{"compound": "BiSbO3", "space_group": "P4_1", "method": "DFT-r2SCAN", "optical dielectric constant calculated with r2SCAN": 5.90}
{"compound": "Cs3BiSe3", "space_group": "P2_13", "method": "DFT-r2SCAN", "optical dielectric constant calculated with r2SCAN": 4.05}
{"compound": "InSiSe3", "space_group": "P-31m", "method": "DFT-r2SCAN", "optical dielectric constant calculated with r2SCAN": 7.69}
{"compound": "Be2B2O5", "space_group": "Imm2", "method": "DFT-r2SCAN", "optical dielectric constant calculated with r2SCAN": 2.97}
{"compound": "MgIn2SnP4", "space_group": "I-42m", "method": "DFT-r2SCAN", "optical dielectric constant calculated with r2SCAN": 8.80}
{"compound": "delafossite CuScO2", "space_group": "R-3m", "method": "DFT-r2SCAN", "optical dielectric constant calculated with r2SCAN": 5.51}
{"compound": "AcAlN2", "space_group": "P2_12_12_1", "method": "DFT-r2SCAN", "optical dielectric constant calculated with r2SCAN": 6.21}
{"compound": "hexagonal alpha-Al2S3", "method": "DFT-r2SCAN", "optical dielectric constant calculated with r2SCAN": 4.48}
{"compound": "Zn(OH)2·H2O", "space_group": "Cc", "method": "DFT-r2SCAN", "optical dielectric constant calculated with r2SCAN": 2.52}
{"compound": "NiAs-type MgSe", "method": "DFT-r2SCAN", "optical dielectric constant calculated with r2SCAN": 5.82, "measured": "MgSe (rock-salt, Fm-3m): electronic permittivity 5.95"}
{"compound": "Cs2Te3", "space_group": "Cmc21", "method": "DFT-r2SCAN", "optical dielectric constant calculated with r2SCAN": 6.45}
{"compound": "Mg2Sb3(BF4)4F9", "space_group": "P3", "method": "DFT-r2SCAN", "optical dielectric constant calculated with r2SCAN": 2.22}
{"compound": "Ag2IBr", "space_group": "I-42d", "method": "DFT-r2SCAN", "optical dielectric constant calculated with r2SCAN": 4.41}
{"compound": "MoSiSe2S2", "space_group": "P3m1", "method": "DFT-r2SCAN", "optical dielectric constant calculated with r2SCAN": 9.81}
{"compound": "BeTe", "space_group": "F-43m", "method": "DFT-r2SCAN", "optical dielectric constant calculated with r2SCAN": 6.90, "measured": "electronic permittivity 6.9"}
{"compound": "Cs2In2O3", "space_group": "Pnc2", "method": "DFT-r2SCAN", "optical dielectric constant calculated with r2SCAN": 4.61}
{"compound": "BeAlSiO3N", "space_group": "P21/m", "method": "DFT-r2SCAN", "optical dielectric constant calculated with r2SCAN": 3.01}
{"compound": "WS2", "space_group": "P6_3/mmc", "method": "DFT-r2SCAN", "optical dielectric constant calculated with r2SCAN": 11.34, "measured": "WS2 (3R, R3m): electronic permittivity 19 (in the basal plane, 298 K, derived from reflectance at 0.83 um)"}
{"compound": "YBiAl2O6", "space_group": "R3", "method": "DFT-r2SCAN", "optical dielectric constant calculated with r2SCAN": 4.86}
{"compound": "BeGeAs2", "space_group": "I-42d", "method": "DFT-r2SCAN", "optical dielectric constant calculated with r2SCAN": 11.13}
{"compound": "TiSn3O8", "space_group": "Cmmm", "method": "DFT-r2SCAN", "optical dielectric constant calculated with r2SCAN": 4.66}
{"compound": "TiSiO4", "space_group": "Cmc2_1", "method": "DFT-r2SCAN", "optical dielectric constant calculated with r2SCAN": 4.10}
{"compound": "As2Te2S", "space_group": "R-3m", "method": "DFT-r2SCAN", "optical dielectric constant calculated with r2SCAN": 28.17}
{"compound": "CuAlSeS", "space_group": "I2_12_12_1", "method": "DFT-r2SCAN", "optical dielectric constant calculated with r2SCAN": 6.47}
{"compound": "Cs2ZnTiO4", "space_group": "P2_1", "method": "DFT-r2SCAN", "optical dielectric constant calculated with r2SCAN": 3.38}
{"compound": "Ge3Si", "space_group": "Pmc2_1", "method": "DFT-r2SCAN", "optical dielectric constant calculated with r2SCAN": 13.97}
{"compound": "half-Heusler ZrCoBi", "method": "DFT-r2SCAN", "optical dielectric constant calculated with r2SCAN": 18.64}
{"compound": "rock-salt MgO", "method": "DFT-r2SCAN", "optical dielectric constant calculated with r2SCAN": 3.00, "measured": "electronic permittivity 2.95 (table mostly at 300 K)"}
{"compound": "half-Heusler LiZnP", "method": "DFT-r2SCAN", "optical dielectric constant calculated with r2SCAN": 8.75}
{"compound": "HgZnBe2Te4", "space_group": "Pc", "method": "DFT-r2SCAN", "optical dielectric constant calculated with r2SCAN": 8.22}
{"compound": "zinc-blende ZnPo", "method": "DFT-r2SCAN", "optical dielectric constant calculated with r2SCAN": 12.44}
{"compound": "Zn2InPSe2", "space_group": "Imm2", "method": "DFT-r2SCAN", "optical dielectric constant calculated with r2SCAN": 7.60}